Simulation summary

We ran r2SCAN on VMo in Cmmm and found that its E_form is -0.11 eV per atom. We ran PBEsol on monoclinic WMn2 in C2/m and found that its lowest zone-centre optic mode frequency (negative when imaginary) is 118.5 cm^-1. We ran LDA on rhombohedral TiAsPS6 in R3 and found that its electron effective mass is 1.60 m_e. We ran SOGGA on tetragonal SrLiAs in P4/nmm (remark: doubtful) and found that its hole eff. mass (directional harmonic avg.) is 0.236 m_e. When monoclinic PtSnS3Te in Pm is calculated with rVV10, the highest phonon frequency at q = 0 for the cell used in the calculation is 299.1 cm^-1. We ran HSE06 on ZrTa2NbSi2 in Cm and found that its density of states within about 0.2 eV of the Fermi energy is 0.475 states/eV per atom. We ran LAK on tetragonal Pd2PtMg in P4/mmm (+1% biaxial strain in the (001) plane) and found that its density of states within about 0.2 eV of the Fermi energy is 0.885 states/eV per atom and its Fermi velocity averaged over the Fermi surface is 3.880 10⁵ m/s. We ran r2SCAN on Sn2Ge3C in Cm (remark: without LO-TO splitting) and found that its maximum zone-center phonon frequency (no LO-TO splitting) is 610 cm^-1. When trigonal Sr3Se2Te in P-3m1 is calculated with r2SCAN, the cell volume per atom is 33.0 Å³/atom. We ran r2SCAN on rhombohedral Al2Ga3N2P3 in R3m and found that its E_form is -0.42 eV per atom. We ran PET-OMAD-S (machine-learned potential) on rock salt PbSe (-2.4% biaxial strain in the (110) plane) (remark: without LO-TO splitting) and found that its maximum zone-center phonon frequency (no LO-TO splitting) is 80 cm^-1. As measured, unstrained PbSe (Fm-3m) has a zone-centre TO phonon of 44 cm⁻¹ (300 K). When Al3NP2 in Imm2 is calculated with PBEsol, the lowest zone-centre optic mode frequency (negative when imaginary) is 136.6 cm^-1, the average lattice thermal conductivity at 300 K is 43.05 W/(m·K) and the directionally averaged lattice thermal conductivity at 300 K without isotope scattering is 43.06 W/(m·K). We ran LDA on Nb3Ru4Cu in I4/mmm (-3.6% biaxial strain in the (001) plane) (remark: doubtful) and found that its density of states within about 0.2 eV of the Fermi energy is 0.412 states/eV per atom. When trigonal Nb3HfCN3 in P3m1 is calculated with r2SCAN, the cell volume per atom is 11.0 Å³/atom. We ran PBEsol on cubic OsSrRb2O6 in Fm-3m and found that its volumetric mass density is 5.653 g/cm3, its average distance from each atom to its closest neighbor is 2.160 Å, its unit-cell edge length a is 8.618 Å and its average Rb-site bond length (12 nearest neighbors) is 3.061 Å. We ran WC on rhombohedral PtNiF6 in R-3 and found that its magnetic moment is 0.25 μB/atom. In the lab, it shows a saturation moment per atom of 0.136 μB (LiSbF6 type, 4.2 K, magnetization vs 1/H). We ran optB88-vdW on cubic InRhTiMg in F-43m and found that its E_form is -0.36 eV per atom. When rhombohedral MgRh in R-3m is calculated with LDA, the cell volume per atom is 14.1 Å³/atom. When MgRh (Pm-3m) is measured, the volume is 14.88 Å³/atom (diffraction). When LaPtGe2Si in I4mm is calculated with HSE06, the cell volume per atom is 19.4 Å³/atom. When cubic InMg7 in Fm-3m is calculated with PBEsol, the density of states within about 0.2 eV of the Fermi energy is 0.426 states/eV per atom, the G_VRH is 22.17 GPa, the Young's modulus E in the Hill approximation is 55.89 GPa, the C11 is 60.41 GPa, the C12 is 28.16 GPa and the C44 is 27.44 GPa. We ran M06 on rhombohedral Sb2Se2Te in R-3m (+1.5% shear strain between [11-20] and [0001]) and found that its computed energy band gap is 1.59 eV. When monoclinic ordered PtSi0.25Ge0.75 in Pm is calculated with PBEsol, the bulk modulus is 172 GPa. We ran r2SCAN+D3(BJ)-ATM on orthorhombic ThCa2S4 in Cmmm (-4.5% uniaxial strain along [001]) (remark: without LO-TO splitting) and found that its maximum zone-center phonon frequency (no LO-TO splitting) is 294 cm^-1. When monoclinic InTlRbCsO4 in P2/m is calculated with r2SCAN, the cell volume per atom is 16.9 Å³/atom.